Computed values

Formula	Space group	System	Functional	Remark	Result	measured
BaHgSe2	Pmc21	-	hybrid DFT (HSE06)	-	cell volume per atom 31.9 Å³ per atom	volume = 30.76 Å³/atom (153 K, diffraction)
trigonal Li$_{2}$ZrF$_{6}$	-	-	hybrid DFT (HSE06)	-	formation energy from the elements -3.58 eV/atom	-
rock-salt TmTe	Fm-3m	4f electrons in the valence	r2SCANh	-	m$_{spin}$(Tm) 1.12 Bohr magnetons	-
pyrite-type NiSe$_{2}$	-	-	revPBE+D3	D3 may have made this false	magnetic moment per atom 0.00 μ_B/atom	-
Ba$_{2}$GdInSe$_{5}$	Cmc2$_{1}$, orthorhombic	-	DFT (LDA)	-	length of lattice vector a 4.220 Å; b 18.377 Å; c 12.991 Å	a = 4.269, b = 18.79, c = 13.269 Å (153 K, diffraction, on the paper's own axes)
rhombohedral SbI$_{3}$	R$\bar{3}$, rhombohedral	-	optB86b-vdW	-	length of lattice vector a 7.421 Å; c 20.601 Å	a = 7.505, c = 20.966 Å (rhombohedral, 300 K, hexagonal setting, synchrotron powder XRD)
ZrSe$_{3}$	P2$_{1}$/m, monoclinic	-	DFT (PBE)	-	high-frequency dielectric constant ε$_{∞}$ 9.38	-
KAg$_{11}$V$_{4}$O$_{16}$	Pbca, orthorhombic	-	r2SCAN+D3	-	length of lattice vector a 10.413 Å; b 16.314 Å; c 10.507 Å	-
BaH$_{2}$	Pnma, orthorhombic	-	hybrid DFT (HSE06)	-	cell volume per atom 18.4 Å³ per atom	volume = 18.54 Å³/atom (diffraction)
FeOCl	Pmmn, orthorhombic	-	DFT (PBE)	in its own antiferromagnetic order	magnetic moment per atom 0.00 μ_B/atom	-
α-NbO$_{2}$	I4$_{1}$/a, tetragonal	-	DFT (PBEsol)	-	single-crystal elastic constant C33 393 GPa; single-crystal elastic constant C44 84.5 GPa; single-crystal elastic constant C66 51.0 GPa	C33 = 388 GPa (single crystal, 293 K), C44 = 94 GPa (low-temperature phase (distorted rutile), at low temperature), C66 = 57 GPa (low-temperature phase (distorted rutile), single crystal, low temperature)
wurtzite ZnO	P6$_{3}$mc, hexagonal	-	hybrid DFT (HSE06)	-	high-frequency dielectric constant ε$_{∞}$ 3.74	electronic permittivity = 3.72
Tl$_{2}$Cu$_{2}$SnS$_{4}$	Ibam, orthorhombic	-	BEEF-vdW	-	length of lattice vector a 5.463 Å; b 11.640 Å; c 13.852 Å	a = 5.379, b = 11.268, c = 13.413 Å (175 K, diffraction, on the paper's own axes)
orthorhombic Sb$_{2}$Se$_{3}$	Pnma, orthorhombic	-	r2SCAN+D4	-	longitudinal elastic wave velocity 2.71 km s⁻¹; shear wave velocity 1.52 km s⁻¹; T$_{Debye}$ 159 K	Debye temperature = 240 K (80 K)
2H-WSe$_{2}$	P6$_{3}$/mmc, hexagonal	-	BEEF-vdW	without LO-TO splitting	highest phonon wavenumber at q = 0 (without LO–TO splitting) 296 1/cm	highest zone-centre phonon = 310 cm⁻¹ (resonant Raman scattering)
delafossite CuInO$_{2}$	R$\bar{3}$m, rhombohedral	-	B3LYP	-	formation energy from the elements -1.32 eV/atom	-